DFT results

[DFT-HSE06] NaNiF3 in Cmcm (remark: not the ground state): theoretical widest DOS gap near the Fermi level EF = 6.071 eV, theoretical E_LUMO − E_HOMO = 6.071 eV, highest spin moment of any atom = 1.787 μ_B; vs expt.: NaNiF3 (perovskite, Pnma): ordered moment = 2.2 μB (for Ni, neutron diffraction)
[DFT-HSE06] AlN in P4₂/mnm, indium on the aluminum site (In_Al), 1 in every 32 substituted: theoretical widest DOS gap near the Fermi level EF = 4.925 eV, theoretical E_LUMO − E_HOMO = 4.925 eV; vs expt.: undoped AlN (2H, P63mc): band gap = 6.2 eV (300 K)
[DD-r²SCANH] Ag₃PS₄ in Pmn2₁, silicon on the sulfur site (Si_S) (site 2 of 3), 1 in every 16 substituted (remark: doubtful): theoretical widest DOS gap near the Fermi level EF = 0.900 eV; vs expt.: undoped Ag3PS4 (Pmn21): band gap = 2.43 eV (powder, diffuse reflectance)
[DD-r²SCANH] Mg₄Sc₄Sn₄PN₁₁ in P1, pair in the close arrangement (remark: doubtful: the cells may differ in a second way, such as a distortion that only some of them made, so their differences needn't come from the stated change): theoretical widest DOS gap near the Fermi level EF = 2.906 eV, theoretical E_LUMO − E_HOMO = 2.906 eV
[HISS] In₆NPAs₄ in C2: theoretical widest DOS gap near the Fermi level EF = 0.504 eV, theoretical E_LUMO − E_HOMO = 0.504 eV
[DFT-HSE06] Ga₃NP₂ in R3: theoretical widest DOS gap near the Fermi level EF = 0.315 eV, theoretical E_LUMO − E_HOMO = 0.315 eV
[PBE0] akimotoite (MgSiO₃), gallium on the silicon site (Ga_Si), 1 in every 8 substituted: theoretical widest DOS gap near the Fermi level EF = 7.218 eV, theoretical E_LUMO − E_HOMO = 0.000 eV, total spin magnetic moment of the cell = 1 μ_B, highest spin moment of any atom = 0.126 μ_B; vs expt.: undoped MgSiO3 (enstatite, Pbca): band gap = 8.8 eV (300 K, normal-incidence specular reflectance)
[HISS] SnHfGe₂O₇ in C2: theoretical widest DOS gap near the Fermi level EF = 4.490 eV, theoretical E_LUMO − E_HOMO = 4.490 eV
[DD-RSH-CAM] MgBe₂Se₃ in Cc, sulfur on the selenium site (S_Se) (next to 3 Be and 1 Mg), 16.7% S-doped: theoretical widest DOS gap near the Fermi level EF = 4.112 eV, theoretical E_LUMO − E_HOMO = 4.112 eV
[rev-vdW-DF2] In₂TeS, neutral indium monovacancy (V_In) (next to 1 In and 3 S) in a sheet, calculated in a cell of 36 atoms: theoretical widest DOS gap near the Fermi level EF = 0.498 eV, theoretical E_LUMO − E_HOMO = 0.000 eV
[DFT (LDA)] LaAt₃, iodine on the astatine site (I_At) (2-fold site) in a sheet, 1 in every 24 substituted: theoretical widest DOS gap near the Fermi level EF = 1.853 eV, theoretical E_LUMO − E_HOMO = 1.853 eV
[B3PW91] CsBF4 in Pnma, Rb substituting for Cs, 1 in 4: theoretical widest DOS gap near the Fermi level EF = 10.51 eV, theoretical E_LUMO − E_HOMO = 10.51 eV
[DFT-PBEsol] CsAuC2 in P4/mmm, N substituting for C, 1 in 32: theoretical widest DOS gap near the Fermi level EF = 1.574 eV, theoretical E_LUMO − E_HOMO = 0.000 eV
[DFT-r2SCAN] Tl₂InTiCl₆ in R3̄ (remark: doubtful: the cell's symmetry or starting geometry may have kept it from a lower structure): theoretical widest DOS gap near the Fermi level EF = 1.229 eV, theoretical E_LUMO − E_HOMO = 0.598 eV
[optB88-vdW] AgHS in C2/m: theoretical widest DOS gap near the Fermi level EF = 0.593 eV, theoretical E_LUMO − E_HOMO = 0.593 eV
[PBEsol+D3(BJ)-ATM] Ca3SbBr3 in Pm-3m, neutral Sb-on-Br antisite, 28-atom cell (remark: doubtful: the moment doesn't fit the electron count, so bands are partly filled on this k-mesh): theoretical widest DOS gap near the Fermi level EF = 0.889 eV, theoretical E_LUMO − E_HOMO = 0.000 eV
[DFT-HSE06] K2NaInI4 in P2/m, neutral I-on-In antisite, 32-atom cell: theoretical widest DOS gap near the Fermi level EF = 1.920 eV, theoretical E_LUMO − E_HOMO = 1.698 eV
[r²SCAN+D3(BJ)-ATM] KCl₃ in P1̄: theoretical widest DOS gap near the Fermi level EF = 2.689 eV, theoretical E_LUMO − E_HOMO = 2.689 eV
[PBE0] Ag₂GeTe₃ in Cc, niobium on the germanium site (Nb_Ge), 1 in every 6 substituted (remark: doubtful): theoretical widest DOS gap near the Fermi level EF = 1.062 eV, theoretical E_LUMO − E_HOMO = 1.062 eV; vs expt.: undoped Ag2GeTe3 (phase not stated): band gap = 0.25 eV (thermal gap, transport)
[DD-r²SCANH] SrCaNI in R3m, Bi substituting for Ca, 1 in 7 (remark: doubtful): theoretical widest DOS gap near the Fermi level EF = 1.660 eV
[DFT-HSE06] La₂ScAlO₆ in P2₁/c, strontium on the scandium site (Sr_Sc), 1 in every 4 substituted: theoretical widest DOS gap near the Fermi level EF = 5.692 eV, theoretical E_LUMO − E_HOMO = 0.000 eV, total spin magnetic moment of the cell = 1 μ_B, highest spin moment of any atom = 0.147 μ_B
[r²SCAN+D3(BJ)] ScBi₃Sb₂Te₉ in P3m1, lead on the bismuth site (Pb_Bi) (site 3 of 3), 1 in every 9 substituted: theoretical widest DOS gap near the Fermi level EF = 0.444 eV, theoretical E_LUMO − E_HOMO = 0.000 eV
[DFT-HSE06] InNbO₄ in Pnc2, silicon on the indium site (Si_In), 1 in every 4 substituted: theoretical widest DOS gap near the Fermi level EF = 3.070 eV, theoretical E_LUMO − E_HOMO = 0.806 eV, total spin magnetic moment of the cell = 1 μ_B, highest spin moment of any atom = 0.512 μ_B
[DFT-HSE06] B-V₂O₅, hafnium on the vanadium site (Hf_V), 12.5% Hf-doped: theoretical widest DOS gap near the Fermi level EF = 2.745 eV, theoretical E_LUMO − E_HOMO = 0.000 eV; vs expt.: undoped V2O5 (Pmmn): band gap = 2.3 eV
[DFT-HSE06] alpha′-AlH₃, neutral hydrogen monovacancy (V_H) (site 4 of 4), calculated in a cell of 72 atoms: theoretical widest DOS gap near the Fermi level EF = 1.774 eV, theoretical E_LUMO − E_HOMO = 1.601 eV, total spin magnetic moment of the cell = 1 μ_B, highest spin moment of any atom = 0.035 μ_B; vs expt.: undoped AlH3 (R-3c): optical gap = 3.72 eV (powder, UV-vis diffuse reflectance absorption edge)
[DFT-PBEsol] GaSeS in P1: theoretical widest DOS gap near the Fermi level EF = 0.779 eV, theoretical E_LUMO − E_HOMO = 0.779 eV
[DFT-PBEsol] InBiO₄ in Cmmm, sulfur on the oxygen site (S_O) (next to 2 Bi and 1 In), 1 in every 16 substituted: theoretical widest DOS gap near the Fermi level EF = 1.168 eV
[N12-SX] Cd2Zn3Te5 in Cm: theoretical widest DOS gap near the Fermi level EF = 1.791 eV, theoretical E_LUMO − E_HOMO = 1.791 eV; vs expt.: Cd0.4Zn0.6Te (alloy, zincblende, F-43m): optical gap = 1.7 eV (film, direct, thermally evaporated, annealed at 400 C in Ar, UV-VIS-NIR spectroscopy)
[DFT-HSE06] ferroelectric LiTaO₃, sodium on the lithium site (Na_Li), 1 in every 8 substituted: theoretical widest DOS gap near the Fermi level EF = 5.243 eV, theoretical E_LUMO − E_HOMO = 5.243 eV; vs expt.: undoped LiTaO3 (R3c): band gap = 4.64 eV (optical absorption edge)
[DD-RSH-CAM] ZnSnSiO₅ in Amm2, neutral zinc on the tin site (Zn_Sn), calculated in a cell of 48 atoms (remark: doubtful): theoretical widest DOS gap near the Fermi level EF = 1.893 eV, theoretical E_LUMO − E_HOMO = 1.893 eV
[DFT (LDA)] MgCd₅S₂Se₄ in R3: theoretical widest DOS gap near the Fermi level EF = 0.764 eV, theoretical E_LUMO − E_HOMO = 0.764 eV
[RS-DDH] ZrSSe in Pm: theoretical widest DOS gap near the Fermi level EF = 0.970 eV, theoretical E_LUMO − E_HOMO = 0.970 eV; vs expt.: ZrSSe (P-3m1): band gap = 1.46 eV (single crystal, n-type, approximate)